Calculations on a $\mathrm{La_{Sr}}$ center in cubic Cs$_2$SrMgBr$_6$ in #225 (25% La doping) with WC (remark: doubtful: the moment doesn't fit the electron count, so bands are partly filled on this k-mesh) yield a total magnetization of the cell of 0.750 μ_B and a maximum site-projected spin moment of 0.283 μ_B. Calculations on a neutral La vacancy in SrLa2P2N6 in P-1 (33-atom cell) with hybrid DFT (HSE06) yield a calculated widest DOS gap near the Fermi level E$_F$ of 3.312 eV and a calculated gap between the highest occupied and lowest unoccupied levels of 0.000 eV. Calculations on CoPdP in P4/nmm with PBEsol+DMFT yield a largest long-lived d-shell local moment in the paramagnetic state of 0.047 μ_B, a highest instantaneous on-site magnetic moment of the d electrons of 1.353 μ_B and a ratio of the quasiparticle effective mass to the band mass of 1.176. Calculations on the Ta2NbWRu2(100) surface in Cmmm, No. 65 (film 6.7 angstroms in thickness) with HISS yield an E$_{vac}$ − E$_F$ of 4.81 eV. With r2SCAN+rVV10, we obtain for a $\mathrm{C_{i}}$[0] center in tetragonal Hf$_4$Mn in #87 (25-atom simulation cell, Hf-rich chemical potentials) a formation energy E$_f$ of -1.67 eV. Calculations on a $\mathrm{V_{La}}$[0] center (site 1 of 3) in monoclinic La$_3$LuO$_6$ in #6 (cell size N$_{atoms}$ = 30) with DD-r2SCANH (remark: doubtful) yield a calculated widest DOS gap near the Fermi level E$_F$ of 3.153 eV. With DFT (r2SCAN), we obtain for a $\mathrm{V_{Sb}}$[0] center in rhombohedral Sc$_2$SbTe in #166 (cell size N$_{atoms}$ = 28) a near-Fermi-level density of states (DOS, window half-width ≈ 0.4 eV) of 0.603 states/eV per atom. With hybrid DFT (HSE06), we obtain for a $\mathrm{V_{S}}$[0] center (site 4 of 5) in a sheet of NbW$_2$S$_5$Te (cell size N$_{atoms}$ = 27) (remark: doubtful) an E$_{vac}$ − E$_F$ of 5.05 eV. Calculations on the (100) surface of KAg2VO4 in I-42m (11.6 Å film) with hybrid DFT (HSE06) yield a calculated direct band gap of 2.648 eV. Calculations on rhombohedral Ti$_2$Co$_3$Al$_2$ in #160 with PET-OMat-S (machine-learned potential) (remark: without LO-TO splitting) yield an ω$_{max}$(Γ) of 329 cm-1. With MS-PBEl, we obtain for a $\mathrm{Hg_{Tl}}$ center (9-fold site) in tetragonal GdTl$_9$Te$_6$ in #87 (on 1 of 18 sublattice sites) (remark: doubtful: it includes the strain energy of another functional's geometry) a ΔE$_{sub}$ of 0.70 eV. Calculations on a $\mathrm{Zr_{Hf}}$ center (9-fold site) in orthorhombic Hf$_3$Ni$_2$Ge$_3$ in #63 (8.33% Zr doping) with DFT-PBEsol yield a near-Fermi-level density of states (DOS, window half-width ≈ 0.4 eV) of 0.536 states/eV per atom. Calculations on monoclinic HfMo$_2$CrN$_4$ in #6 with PBEsol+DMFT yield a largest long-lived d-shell local moment in the paramagnetic state of 2.486 μ_B and a highest instantaneous on-site magnetic moment of the d electrons of 2.817 μ_B. Calculations on a $\mathrm{Si_{Ge}}$ center (site 1 of 3) in orthorhombic La$_2$Pt$_3$HfGe$_4$ in #21 (on 1 of 12 sublattice sites) with optB88-vdW (remark: doubtful: it includes the strain energy of another functional's geometry) yield a ΔE$_{sub}$ of -0.37 eV. Calculations on rhombohedral ordered In$_{0.625}$Al$_{0.375}$P$_{0.875}$As$_{0.125}$ in #160 with hybrid DFT (HSE06) yield a calculated widest DOS gap near the Fermi level E$_F$ of 1.451 eV and a calculated gap between the highest occupied and lowest unoccupied levels of 1.451 eV. Calculations on a $\mathrm{Ag_{Mg}}$ center in MgO (on 1 of 16 sublattice sites) with DFT (r2SCAN) yield a ΔE$_{sub}$ of 7.22 eV. Calculations on the (10-11) surface of CaSnO3 in R-3 (13.6 Å film) with r2SCAN+rVV10+SOC yield an ionization energy of 5.25 eV. Measurements on CaSnO3 (Pnma) find an ionisation energy of 8.305 eV (film, 12 nm, in situ UPS). Calculations on Au substituting for Ag (next to 2 Ag, 4 Cu, 2 In and 3 Sn) in Ag3Cu2InSn2 in Pm (1 in 12) with PET-OMat-S (machine-learned potential) yield a ΔE$_{sub}$ of -0.31 eV. With DFT-PBEsol, we obtain for a (11-20) slab of rhombohedral Ta$_2$VC$_2$ in #166 (film 9.2 angstroms in thickness) a near-Fermi-level density of states (DOS, window half-width ≈ 0.2 eV) of 0.616 states/eV per atom. With DFT (r2SCAN), we obtain for a (0001) slab of rhombohedral CdPbO$_3$ in #148 (film 10.0 angstroms in thickness) an ionization energy of 6.64 eV. With optB88-vdW, we obtain for a $\mathrm{Fe_{V}}$ center in 1T-VS$_2$ (25% Fe doping) a near-Fermi-level density of states (DOS, window half-width ≈ 0.4 eV) of 0.506 states/eV per atom, a DOS spin polarization near E$_F$ of 8.79 %, a total magnetization of the cell of 0.474 μ_B and a maximum site-projected spin moment of 0.227 μ_B. With DFT (r2SCAN), we obtain for rhombohedral TiHf$_2$NbC$_4$ in #160 a near-Fermi-level density of states (DOS, window half-width ≈ 0.4 eV) of 0.213 states/eV per atom. Calculations on tetragonal ordered Ga$_2$P$_{0.5}$Sb$_{0.5}$Bi in #111 with DFT-PBEsol yield a bulk elastic modulus of 51 GPa. Calculations on the (110) surface of HfPd4Zn5 in P4/mmm (8.7 Å film) with DFT (r2SCAN) yield an average nearest-neighbor distance ⟨d$_{NN}$⟩ of 2.603 Å, a slab thickness between the outermost nuclei of 6.721 Å and a shortest interatomic distance of 2.534 Å.